compound  space group  system  theory  remark  result  observed
Cs3RbCu2AsP  No. 6  -  DFT-r2SCAN  -  reciprocal of the direction-averaged inverse hole effective mass 1.116 mₑ; highest Γ-point phonon frequency of the simulation cell 342.1 cm^-1; energy of mixing ΔE_mix (reference states: Cs3RbCu2As2 and Cs3RbCu2P2, both in space group Pm) -2.810 meV per atom  -
MgScCu4  No. 216  uniaxially strained by +2% along [111]  DFT-HSE06  -  N(E) within ~0.2 eV of E_F 0.422 states/eV per atom; strain-induced change in total energy 2.675 meV per atom; uniaxial stress (tension positive) 2.922 GPa  -
BaCaAg4S4  C2/m  -  WC  doubtful: it includes the strain energy of another functional's geometry  energy of mixing ΔE_mix (reference states: CaAg2S2 and BaAg2S2, both in space group P-3m1) 22.93 meV per atom  -
Co2InGe2  No. 164  -  SevenNet-l3i5 (machine-learned potential)  -  bulk modulus B_0 110 GPa  -
Ti4GeSi  I422  -  r2SCAN+rVV10  -  E_form -0.69 eV/atom  -
TlGeSbBr6  No. 149  -  vdW-DF2  doubtful: it relaxed to a cell whose proportions differ from the given one's by over 8%  V/N 37.3 Å^3/atom  -
La2ZnO4  No. 139  -  DFT-r2SCAN  -  conduction-band effective mass 0.35 mₑ  -
MgSiN2  R3m  -  DFT-HSE06  -  computed VBM–CBM gap 2.94 eV  MgSiN2 (Pna21): band gap 5.6 eV (X-ray emission and absorption)
KTlBa2Br6  R3  on the lattice of KTlPb2Br6  B3PW91  -  computed direct gap E_g,dir 5.555 eV  -
calcium pyrophosphate  No. 12  -  DFT-HSE06  -  computed VBM–CBM gap 7.19 eV  Ca2P2O7 (phase not stated): optical gap 8.3 eV
orthorhombic barium disilicide  -  uniaxially strained by -3% along [010]  DFT-r2SCAN  doubtful  ε(0) 17.1  -
Ag2CdGeSe2Te2  No. 5  uniaxially strained by -1% along [010]  DFT-HSE06  -  computed direct gap E_g,dir 0.715 eV  -
KMg2BO3Br2  No. 155  -  DFT-r2SCAN  -  V/N 23.1 Å^3/atom  -
Ca2Zn3SSe4  No. 160  -  DFT-r2SCAN  -  theoretical density 3.940 g/cc; mean nearest-neighbor separation 2.513 Å; lattice constant a 4.135 Å; lattice parameter c 53.31 Å; ⟨d_NN⟩ (Ca site, 4-fold coordination) 2.761 Å  -
LiAgCu  No. 156  -  DFT-r2SCAN  -  resistivity–mean free path product in the basal plane 7.340 10⁻¹⁶ Ω m²; ρλ along the c-axis 16.86 10⁻¹⁶ Ω m²  -
CoNiZnSi  No. 216  -  HSE12s  -  N(E) within ~0.2 eV of E_F 0.212 states/eV per atom; electron spin polarization in an energy window around E_F -4.76 %; largest local spin magnetic moment μ_spin 1.845 Bohr magnetons  -
MoBr6  No. 162  under 4.5 GPa pressure  rVV10  -  lowest optical-branch frequency at the BZ center (negative for an imaginary mode) 65.37 cm^-1  -
CaH4Se2Br2  No. 12  -  DFT-PBEsol  -  conduction-band effective mass 0.77 mₑ  -
BeHgMgTe3  No. 44  -  DFT-PBEsol  -  bulk modulus B_0 45 GPa  -
MoCoSi  P-62m  -  MACE-MPA-0 (machine-learned potential)  without LO-TO splitting  ω_max(Γ) 396 cm^-1  -
TeO3  R-3c  -  SOGGA11-X  -  computed VBM–CBM gap 5.13 eV  optical gap 3.1 eV (at an unstated temperature, by diffuse reflectance)
Au3AgNi2  No. 123  -  PBEsol+SOC  -  N(E) within ~0.2 eV of E_F 1.130 states/eV per atom; largest local spin magnetic moment μ_spin 0.057 Bohr magnetons; largest absolute orbital contribution to an atom's magnetic moment 0.005 Bohr magnetons  -
CsPdBr3  No. 12  -  DFT-HSE06  -  computed direct gap E_g,dir 2.599 eV  -
laitakarite (Bi4Se2S)  -  -  GFN1-xTB (tight binding)  -  Hill shear modulus 32.62 GPa; Young's modulus E in the Hill approximation 86.13 GPa; single-crystal elastic constant C11 135.3 GPa; single-crystal elastic constant C12 48.57 GPa; single-crystal elastic constant C13 68.80 GPa; single-crystal elastic constant C33 86.26 GPa  -
Pt5Ga  Cmmm  -  r2SCAN+rVV10  doubtful: it includes the strain energy of another functional's geometry  E_form -0.30 eV/atom  -
Zr3Pt4As4  No. 121  -  DFT-PBEsol  -  θ_D from elastic constants 252.5 K  -
MnRh2Al3  No. 123  -  SOGGA  -  E_form -0.79 eV/atom  -
Sc3AlN4  I4/mmm  at 2.5 GPa  DFT-HSE06  -  computed direct gap E_g,dir 1.383 eV  -
CaCo2O6  No. 162  uniaxially strained by +2.25% along [11-20]  DFT-HSE06  doubtful: the cells may be in different spin or electronic states, so their differences needn't come from the stated change  largest local spin magnetic moment μ_spin 0.985 Bohr magnetons; strain-induced change in total energy -25.65 meV per atom; uniaxial stress (tension positive) 0.057 GPa  -
CsPb2F5  No. 139  uniaxially strained by +1.6% along [100]  DFT-PBEsol  -  V/N 19.5 Å^3/atom  -
ZrTi5C6  No. 123  -  DFT (LDA)  doubtful: it includes the strain energy of another functional's geometry  E_form -0.88 eV/atom  -
MnCo3  No. 221  -  DFT-r2SCAN  -  theoretical density 8.214 g/cc; mean nearest-neighbor separation 2.549 Å; lattice constant a 3.605 Å; ⟨d_NN⟩ (Mn site, 12-fold coordination) 2.549 Å  -